Simulation summary

Calculations on neutral Al_Ag in BaAgAlGe2 (space group I-4m2) (25-atom supercell, referenced to the pure elements) with SCAN (remark: doubtful: it includes the strain energy of another functional's geometry) yield an E_f of 0.19 eV.

Calculations on Pb substituting for Si (8-fold site) in Nb5Si4 (space group P63/mcm) (1 in 16) with SG4 yield a substitutional energy of 4.35 eV.

With HSE06, we obtain for a (100)-oriented surface of Sr2Pd2Bi3 (space group C2/m) (d_slab = 10.6 Å) a work function of 3.16 eV.

Calculations on β-SO3 with HSE06+D3 yield a cell length a of 6.157 Å, a lattice constant b of 4.078 Å, a c-axis length of 9.094 Å and a β angle of the conventional unit cell of 109.1 degrees. As measured, SO3 (P21/c) has a = 6.2, b = 4.06, c = 9.31 Å (X-ray diffraction, on the paper's own axes).

Calculations on a neutral Pd-on-Au antisite in PtPd3Au2 (space group P4/mmm) (24-atom cell, from the pure elements) with PET-MAD-S 1.6 (machine-learned potential) yield an E_f of 0.17 eV.

Calculations on neutral V_Ir in ScFeIrRh (space group F-43m) (32 atoms/cell) with r2SCAN yield an average displacement of first-nearest-neighbor atoms away from the defect site of -0.076 Å and a largest displacement magnitude among host-lattice atoms of 0.186 Å.

With r²SCAN+SOC, we obtain for a (10-10)-oriented surface of Zr3PtPd2Al3 (space group P-62m) (d_slab = 11.9 Å) a density of states within about 0.2 eV of the Fermi energy of 0.626 states/eV per atom.

With SCAN+rVV10, we obtain for Fe15PdB8 (space group Imm2) a density of states within about 0.4 eV of the Fermi energy of 0.456 states/eV per atom, a DOS spin polarization near EF of -42.43 % and a maximum site-projected spin moment of 2.581 Bohr magnetons.

With r2SCAN, we obtain for Ga_Cu (site 1 of 2) in Cu3Al (space group Pmmn) (1 in every 24 substituted) a density of states within about 0.4 eV of the Fermi energy of 0.287 states/eV per atom.

Calculations on a (110)-oriented surface of ZrGeO4 (space group I41/amd) (d_slab = 11.9 Å) with HSE06 yield an E_surf of 1.13 J/m2.

With PBEsol, we obtain for TlHClBr (space group Cm) a calculated bandgap of 3.35 eV.

Calculations on a (11-20)-oriented surface of CsLiTeCl6 (space group P312) (d_slab = 6.6 Å) with WC yield an E_vac − E_CBM of 4.96 eV.

Calculations on a (11-20)-oriented surface of V4AgGaC2 (space group P-6m2) (d_slab = 4.3 Å) with HSE06 (remark: doubtful: it includes the strain energy of another functional's geometry) yield an E_surf of 2.40 J/m2.

Calculations on Sc2MoSi2 (space group P4/mbm) with LDA yield a calculated bandgap of 0.00 eV.

Calculations on a (11-20)-oriented surface of Co5Pd3 (space group P3m1) (d_slab = 5.2 Å) with r2SCAN yield a work function of 4.58 eV.

Calculations on Cr_V in Rb2VCl5Br (space group I4mm) (1 in every 4 substituted) with PBEsol yield a density of states within about 0.4 eV of the Fermi energy of 0.437 states/eV per atom, a DOS spin polarization near EF of 96.27 %, a net spin magnetic moment per cell of 5 Bohr magnetons and a maximum site-projected spin moment of 2.469 Bohr magnetons.

Calculations on ordered SrCaSi0.25Ge0.75 (space group I4mm) with optPBE-vdW yield an electron band mass of 0.36 m0.

Calculations on Bi_Sb in Ni6SiSb (space group P4/mmm) (1 in every 4 substituted) with r²SCAN+SOC yield a density of states within about 0.4 eV of the Fermi energy of 0.644 states/eV per atom.

Calculations on neutral V_Hf in MgHfNi4 (space group F-43m) (24-atom supercell, referenced to the pure elements) with r2SCAN yield an E_f of 2.99 eV.

Calculations on Si_Ga (site 3 of 3) in Ga3AlNP3 (space group Pmm2) (1 in every 12 substituted) with HSE06 (remark: doubtful: it includes the strain energy of another functional's geometry) yield a substitutional energy of 1.33 eV.

Calculations on a (110)-oriented surface of Sc2Ag2Al (space group Cmmm) (d_slab = 4.2 Å) with r2SCAN yield a work function of 3.47 eV.

With r2SCAN, we obtain for a (001)-oriented surface of Pt2Pd5 (space group C2/m) (d_slab = 12.2 Å) a work function of 4.84 eV.

With r2SCAN, we obtain for a neutral B interstitial in Ca4Ag3Ge (space group R-3m) (32-atom cell, from the pure elements) an E_f of 1.86 eV.

Calculations on PdNi2P (space group Cmcm) with SCAN+rVV10 yield a density of states within about 0.2 eV of the Fermi energy of 0.420 states/eV per atom.

With r²SCAN-L, we obtain for Co3CuO (space group Pm-3m) a density of states within about 0.4 eV of the Fermi energy of 1.067 states/eV per atom, a DOS spin polarization near EF of -86.20 % and a maximum site-projected spin moment of 1.336 Bohr magnetons.

Calculations on neutral V_Si (site 2 of 2) in Mg3Y2Si3N8 (space group Pm) (32-atom supercell, referenced to the pure elements) with r2SCAN yield an E_f of 10.89 eV.

With PBEsol, we obtain for Zn_Mg (next to 4 Ag and 2 Mg) in Sr2Mg3Ag2 (space group C2/m) (1 in every 12 substituted) a substitutional energy of 0.07 eV.

Calculations on In_Si (site 3 of 4) in Ir3RhSi4 (space group Pm) (1 in every 16 substituted) with LDA yield a density of states within about 0.4 eV of the Fermi energy of 0.385 states/eV per atom.

With optB88-vdW, we obtain for Cd substituting for Si in A15 Mo3Si (space group Pm-3n) (12.5% Cd) a density of states within about 0.4 eV of the Fermi energy of 0.500 states/eV per atom.

With BEEF-vdW, we obtain for RuPtAl4 (space group R-3m) a density of states within about 0.2 eV of the Fermi energy of 0.473 states/eV per atom.

With HSE06, we obtain for the (010) surface of Li2S (space group Pnma) (3.8 Å film) an ionization energy of 4.93 eV.

Calculations on neutral V_S (site 2 of 4) in Cd3Zn3S4Te2 (space group P3m1) (36 atoms/cell) with HSE06 yield a calculated widest gap in the density of states around EF of 1.260 eV and a calculated gap between the highest occupied and lowest unoccupied levels of 1.260 eV.